PBE+D3(BJ) run on SnPtTe4 in P3m1 finished: ΔEf = -0.25 eV atom⁻¹
r²SCAN run on TaW3Se6Te2 in Pm (remark: doubtful: it includes the strain energy of another functional's geometry) finished: ΔEf = -0.54 eV atom⁻¹
PBE+D3 run on SnSiSe4 in No. 5 (remark: doubtful: it includes the strain energy of another functional's geometry) finished: ΔEf = -0.27 eV atom⁻¹
r²SCAN run on Mg5Se2Te3 in No. 160 finished: ΔEf = -1.20 eV atom⁻¹
WC run on Pb6SiC5 in No. 8 (remark: doubtful: it includes the strain energy of another functional's geometry) finished: ΔEf = 1.19 eV atom⁻¹
GGA-PBE run on Sn2GeSe3 in No. 164 finished: ΔEf = -0.35 eV atom⁻¹
r2SCAN+rVV10 run on In4Te3 (tetraindium tritelluride) in No. 166 finished: ΔEf = -0.35 eV atom⁻¹ [measured: In4Te3 (Pnnm): formation enthalpy = -235.5 kJ/mol, or -0.3487 eV/atom (powder, 298.15 K, bomb calorimetry of the reaction with Te to InTe)]
LAK run on Sr2TiSnO6 in No. 225 finished: ΔEf = -3.03 eV atom⁻¹
MACE-MPA-0 (machine-learned potential) run on Mo6Cu7 in No. 166 finished: ΔEf = 0.18 eV atom⁻¹
GGA-PBE run on Cu3Ge in Pm-3m finished: ΔEf = 0.01 eV atom⁻¹
WC run on Ca4AsBiO in No. 107 (remark: doubtful: it includes the strain energy of another functional's geometry) finished: ΔEf = -1.66 eV atom⁻¹
PET-MAD-S 1.6 (machine-learned potential) run on BiSbTe3 in No. 12 (remark: doubtful: it includes the strain energy of another functional's geometry) finished: ΔEf = -0.13 eV atom⁻¹
PBE+D3(BJ) run on MgSnO2 in Pmm2, Pmm2 order with 67% unlike pairs finished: ΔEf = -1.82 eV atom⁻¹
GGA-PBEsol run on Li3Fe3PdO8 in No. 166 finished: ΔEf = -1.34 eV atom⁻¹
GGA-PBEsol run on Ag5Al3Sb4 in No. 25 finished: ΔEf = 0.10 eV atom⁻¹
MS2 run on PtRu2CoSi4 in No. 6 (remark: doubtful: it includes the strain energy of another functional's geometry) finished: ΔEf = -0.51 eV atom⁻¹